Calculated properties

We ran AM05 on SrNiPdInSi in Pma2 (remark: doubtful: it includes the strain energy of another functional's geometry) and found that its formation energy is -0.57 eV/atom.

When wurtzite ZnSe in P63mc (+1.5% uniaxial strain along [11-20]) is calculated with PBEsol, the volume is 22.5 Å³/atom. When unstrained ZnSe (P63mc) is measured, the volume is 22.39 Å³/atom (diffraction).

When Sr2Sc2O5 in P4/mmm (-1% uniaxial strain along [100]) is calculated with PBEsol, the volume is 14.2 Å³/atom.

When monoclinic Be$_{2}$Sn$_{2}$P$_{3}$Sb in C2 is calculated with vdW-DF2, the transverse speed of sound in a polycrystal is 3.123 km/s and the elastic Debye temperature is 358.5 K.

When Li2GeSe3 in Imm2 is calculated with PET-OMat-S (machine-learned potential), the volume is 24.3 Å³/atom.

We ran rMGGAC on Hf4CdC2As in P-6m2 and found that its reflectance at 589 nm is 43.11 %, its extinction coefficient at 589 nm is 2.293, its refractive index at 193 nm is 1.886 and its extinction coefficient at 193 nm is 1.749.

We ran PET-OMat-S (machine-learned potential) on CoAg7 in Fm-3m (remark: not the ground state) and found that its formation energy is 0.18 eV/atom.

We ran EAM (force field) on monoclinic AgCu in P2$_{1}$/m and found that its lowest optical phonon at the zone centre (negative if imaginary) is 54.52 cm⁻¹.

When trigonal Ca$_{2}$SnTe$_{3}$ in P-3m1 is calculated with HSE06, the lowest optical phonon at the zone centre (negative if imaginary) is 51.74 cm⁻¹.

We ran evGW0@PBEsol on monoclinic AuCl$_{3}$ in P2$_{1}$/c (at p = 4 GPa) and found that its calculated smallest direct gap is 2.940 eV.

We ran r²SCAN on monoclinic Ag$_{3}$HfF$_{7}$ in Cm (uniaxial [100] strain of -2.4%) and found that its mean electron effective mass is 0.66 m_e.

When orthorhombic LuScTa$_{2}$N$_{4}$O$_{2}$ in Fmm2 is calculated with r²SCAN, the onset of strong absorption (10 per μm) is 2.343 eV, the reflectance at 589 nm is 30.90 %, the refractive index at 589 nm is 3.487, the extinction coefficient at 589 nm is 0.225, the refractive index at 193 nm is 1.893 and the extinction coefficient at 193 nm is 1.618.

When tetragonal Ba$_{2}$MnTeO$_{6}$ in P4/mmm is calculated with r²SCAN, the formation energy is -2.23 eV/atom.

We ran r²SCAN on cubic MoO$_{2}$ in Pa-3 and found that its lattice constant a is 5.006 Å, its density is 6.776 g/cm³, its mean distance to the nearest neighbour is 2.046 Å, its shortest distance from Mo to its first shell of neighbours is 2.046 Å and its longest distance from Mo to its first shell of neighbours is 2.046 Å. When MoO2 (monoclinic, P21/c) is measured, the density is 6.44 g/cm³.

When monoclinic C$_{8}$H$_{8}$BrNTe$_{2}$ in P2$_{1}$ is calculated with rVV10, the mean distance from the Te site to its first shell of neighbours is 2.119 Å.

We ran OFR2 on MoNi3 in Pmmn and found that its density of states within about 0.2 eV of the Fermi level is 0.768 states/eV per atom.